DFT results

SnGeSSe (Pmmn), (100) surface plane, d_slab = 8.0 Å | DFT-PBEsol | electron affinity (EA): 3.92 eV
Sn3Si4C3 (P1), B substituting for C (site 3 of 3), 1 in 9 | DFT (LDA) | D(E) averaged from about 0.4 eV below to about 0.4 eV above EF: 0.135 states/eV per atom
Ni2Zr3Sc2 (C2/m), (110) surface plane, d_slab = 9.3 Å | hybrid DFT (HSE06) | calculated E_gap: 0.00 eV
HgZn2S3 (P1) | rVV10 | average volume per atom: 20.5 Å³ per atom
Al5P2AsSb2 (R3m), (11-20) surface plane, d_slab = 4.1 Å | hybrid DFT (HSE06) | mean nearest-neighbour (NN) spacing: 2.399 Å | geometric slab thickness excluding atomic radii: 3.021 Å | minimum distance between any two atoms: 2.285 Å
Hf15B3CN11 (Cm) | HSE12s | D(E) averaged from about 0.4 eV below to about 0.4 eV above EF: 0.193 states/eV per atom
Pt2CuAl (Pmmm) | hybrid DFT (HSE06) | calculated E_gap: 0.00 eV
IrLaGe2 (Cmcm) | GAM | D(E) averaged from about 0.2 eV below to about 0.2 eV above EF: 0.590 states/eV per atom
Cs3K2AuAs2, (11-20) film, about 9 Å thick (on the ordered crystal's own axes) | HISS+SOC | ionization potential (IP): 2.43 eV
MgMn2P2O8F2 (P-1), Sn substituting for P, 1 in 4 | DFT (r2SCAN) | total magnetization of the cell: 1 μB | highest spin magnetic moment among all atomic sites: 3.373 μB
Ni4Pd2PtFe (Pmmm), neutral Fe_Pt, simulation box of 32 atoms | DFT (r2SCAN) | D(E) averaged from about 0.4 eV below to about 0.4 eV above EF: 0.843 states/eV per atom | spin polarization near EF: -63.56 % | total magnetization of the cell: 31.87 μB | highest spin magnetic moment among all atomic sites: 3.296 μB
CeSi (cerium monosilicide) (Pnma), (010) surface plane, d_slab = 3.8 Å | MACE-MPA-0 (machine-learned potential) | surface formation energy: 1.02 J/m²
Te3Se8IO3 (P1), well-separated dopants | hybrid DFT (HSE06) | calculated largest Eg near the Fermi energy: 1.152 eV | calculated HOMO-LUMO gap: 1.152 eV
Nb6Ti2Zr (C2/m), (010) surface plane, d_slab = 4.6 Å | HSE12s | calculated E_gap: 0.00 eV
InNaRb2I4 (P2/m), S_I (next to 2 In, 1 Na and 3 Rb), on 1 of 16 sublattice sites | hybrid DFT (HSE06) | cell parameter a: 8.665 Å | b lattice parameter: 4.978 Å | c-axis lattice parameter: 8.642 Å | mean distance between the dopant and its 6 nearest neighbours: 3.216 Å | per-atom volume change ΔV/V0: -2.930 %
Al4Sc3LaO12 (Im-3m) | mBJ | me*: 0.98 mₑ
LiSb3O8 (P21/c), neutral O interstitial, 48-atom cell, from the pure elements | DFT (r2SCAN) | defect formation enthalpy ΔHf: 2.45 eV
GaZn3Y4 (R-3m) | DFT-PBEsol | cell parameter a: 4.983 Å | c-axis lattice parameter: 24.44 Å
pyrochlore gadolinium stannate, Hf_Gd, on 1 of 8 sublattice sites | DFT-PBEsol (remark: doubtful) | total magnetization of the cell: 48.42 μB | highest spin magnetic moment among all atomic sites: 6.818 μB
Ga2Ir3La3 (P2_1/m) | DFT (r2SCAN) | cell parameter a: 4.152 Å | b lattice parameter: 14.31 Å | c-axis lattice parameter: 6.344 Å
AuCu2Zn (Pmm2), Ga substituting for Zn, 1 in 8 | DFT (r2SCAN) | substitutional energy: 0.11 eV
Bi3InSb2Te9, Hf substituting for Sb (site 2 of 2) in a sheet, 1 in 4 | vdW-DF-cx (remark: doubtful) | vacuum work function: 4.63 eV
CuPd2Pt (Cmcm), (001) surface plane, d_slab = 7.6 Å | hybrid DFT (HSE06) (remark: doubtful: it includes the strain energy of another functional's geometry) | surface formation energy: 1.58 J/m²
wolframite-type magnesium wolframate (P2/c), Na_Mg, on 1 of 4 sublattice sites | hybrid DFT (HSE06) | calculated largest Eg near the Fermi energy: 3.365 eV | calculated HOMO-LUMO gap: 1.279 eV | total magnetization of the cell: 1 μB | highest spin magnetic moment among all atomic sites: 0.412 μB; vs lab value: undoped MgWO4 (wolframite, P2/c): band gap = 4.06 eV (direct, optical absorption)
wurtz-stannite CdAg2GeS4, P_S (site 1 of 3), on 1 of 16 sublattice sites | DFT-PBEsol (remark: doubtful: the moment doesn't fit the electron count, so bands are partly filled on this k-mesh) | total magnetization of the cell: 0.852 μB | highest spin magnetic moment among all atomic sites: 0.204 μB
SnCdO2 (P2_1/m), In_Sn (site 1 of 2), on 1 of 8 sublattice sites | r²SCAN+rVV10 | calculated largest Eg near the Fermi energy: 0.373 eV | calculated HOMO-LUMO gap: 0.373 eV
NbCuO3 (P2_1/c) | DFT-PBEsol | calculated E_gap: 0.77 eV; vs lab value: NbCuO3 (C2/m): band gap = 2.0 eV
NiTi4Ge3 (I4/mcm), (100) surface plane, d_slab = 9.7 Å | hybrid DFT (HSE06) (remark: doubtful: it includes the strain energy of another functional's geometry) | surface formation energy: 2.13 J/m²
Cr2Ag2SiS6 (C2/m) | DFT (r2SCAN) (remark: not the ground state) | ΔHf: -0.73 eV atom⁻¹
AuZr4As (P4/mcc), Nb_Zr, on 1 of 16 sublattice sites | PET-MAD-S 1.6 (machine-learned potential) | substitutional energy: 0.76 eV
Mo3P (trimolybdenum phosphide) (C2), As_P, on 1 of 8 sublattice sites | DFT-PBEsol | D(E) averaged from about 0.4 eV below to about 0.4 eV above EF: 0.696 states/eV per atom
Cr3V (Cmcm), (001) surface plane, d_slab = 6.0 Å | r²SCAN+rVV10 | surface formation energy: 3.86 J/m²